| formula | symmetry | system | functional | remark | result | experiment |
|---|---|---|---|---|---|---|
| IrCo5 | No. 12 | - | r²SCAN | - | volume 11.6 Å³/atom | - |
| HgMgO2 | No. 166 | - | an optimally tuned hybrid (PBE-based, with a spin-orbit correction) | - | calculated excess of the least direct gap over the band gap, by the optimally tuned hybrid 0.53 eV | - |
| DySbTe3 | No. 160 | - | HSE06+D3 | 4f moments left out | magnetic moment 0.00 μB/atom | - |
| Sn5Co6Sm3 | No. 71 | - | r²SCAN | - | volume 19.1 Å³/atom | - |
| V5C2 | No. 15 | (110) surface | r²SCAN | - | surface energy 3.19 J/m2 | - |
| anhydrite III (anhydrous calcium sulfate) | No. 180 | - | r²SCAN | - | formation energy -2.38 eV/atom | formation enthalpy = -1423.7 kJ/mol, or -2.4593 eV/atom (soluble α, 298.15 K) |
| CdMg | No. 221 | - | r2SCAN+rVV10 | - | volume 20.6 Å³/atom | CdMg (Pmma): volume = 21.31 Å³/atom (diffraction) |
| TbKO2 | No. 194 | - | r2SCAN+rVV10 | - | density 5.96 g/cm³; energy above competing phases -156 meV/atom | TbKO2 (α-NaFeO2 type, R-3m): density = 5.79 g/cm³ (powder, directly measured, not X-ray density) |
| Y2Ir2O7 | Fd-3m | - | Meep, on r2SCAN | - | contrast of the mask's dense lines 99.9 %; mask's difference in best focus between two pitches 14.1 nm | - |
| Al2GaAs3 | No. 9 | - | r2SCANh | - | magnetic moment 0.00 μB/atom | - |
| CrNbP4O14 | No. 1 | temperature: 600 | r2SCAN+U | without scattering by spins | lattice thermal conductivity in its best direction at 600 K by the Boltzmann equation in r2SCAN+U 2.79 W/(m K); mean lattice thermal conductivity with one isotope of each element at 600 K by the Boltzmann equation in r2SCAN+U 2.16 W/(m K); lattice thermal conductivity along a at 600 K by the Boltzmann equation in r2SCAN+U 2.63 W/(m K); lattice thermal conductivity along b at 600 K by the Boltzmann equation in r2SCAN+U 2.19 W/(m K); lattice thermal conductivity along c at 600 K by the Boltzmann equation in r2SCAN+U 1.87 W/(m K) | - |
| Zn2BaAs2 | No. 62 | - | a photodiode's simulation (drift-diffusion, with HSE06's gap and AMSET on r2SCAN's bands) | - | photodiode bandwidth 3.47 GHz; bandwidth-efficiency product 3.47 GHz; saturation current density 330.0 A/cm²; quantum efficiency at 355 nm 100 % | - |